DFT results

- ordered ZnTe$_{0.25}$Se$_{0.75}$ (R3m): DFT-r2SCAN formation energy per atom -0.76 eV atom⁻¹
- TiFe$_3$Bi$_3$BaO$_{12}$ (R3): r2SCAN+U formation energy per atom -1.99 eV atom⁻¹
- In$_3$Hg$_2$Ag$_3$Te$_8$ (P$\bar{4}$): r2SCANh formation energy per atom -0.38 eV atom⁻¹
- dolomite-type MnSnB$_2$O$_6$: DFT-r2SCAN formation energy per atom -2.28 eV atom⁻¹
- ordered Zr$_{0.25}$Ti$_{0.75}$N (Cmmm): DFT-r2SCAN formation energy per atom -1.89 eV atom⁻¹
- ScTi4N4 (I4/m): DFT-r2SCAN formation energy per atom -1.83 eV atom⁻¹
- SnZrSe$_4$ (Imm2): optB86b-vdW formation energy per atom -0.85 eV atom⁻¹
- Zr$_2$Ge (I4/mcm): DFT-PBEsol formation energy per atom -0.81 eV atom⁻¹
- Mg2Cd2TeSe3 (Cm): r2SCAN+rVV10 formation energy per atom -1.01 eV atom⁻¹
- CdC4O4 (I4/mcm): DFT-r2SCAN formation energy per atom -0.66 eV atom⁻¹
- In$_3$RbS$_5$ (P2/m): DFT-HSE06 formation energy per atom -0.86 eV atom⁻¹
- RbNa3Ag8 (R3m): DFT-r2SCAN formation energy per atom -0.01 eV atom⁻¹
- CuAu-ordered GaAlAs2 (P-4m2): HSEsol formation energy per atom -0.52 eV atom⁻¹
- Zr$_3$Sc (P6$_3$/mmc): DFT-r2SCAN formation energy per atom -0.01 eV atom⁻¹
- Al$_2$Ga$_4$O$_9$ (C2/m): DFT-HSE06 formation energy per atom -2.35 eV atom⁻¹
- V$_3$TiSrO$_{10}$ (P$\bar{1}$): r2SCAN+U formation energy per atom -2.75 eV atom⁻¹
- rock-salt MnSe: DFT-r2SCAN formation energy per atom -0.90 eV atom⁻¹ [lab value: formation enthalpy -156.5 kJ/mol (powder, 298 K, Knudsen effusion at 1414-1628 K)]
- In$_2$Sc$_4$O$_9$ (P$\bar{3}$c1): PBE0 formation energy per atom -3.01 eV atom⁻¹
- PSe$_2$ (P2$_1$): r2SCAN+rVV10 formation energy per atom -0.03 eV atom⁻¹
- V2Al3 (P4/m): DFT-r2SCAN formation energy per atom -0.27 eV atom⁻¹
- VCu$_2$KSe$_4$ (Ama2): r2SCAN+rVV10 formation energy per atom -0.80 eV atom⁻¹
- Sr4LaTe5 (I4/m): r2SCAN+rVV10 formation energy per atom -1.97 eV atom⁻¹
- Al$_5$Ca (P6/mmm): DFT-r2SCAN formation energy per atom -0.14 eV atom⁻¹
- calcite-type InBO$_3$: DFT-r2SCAN formation energy per atom -2.29 eV atom⁻¹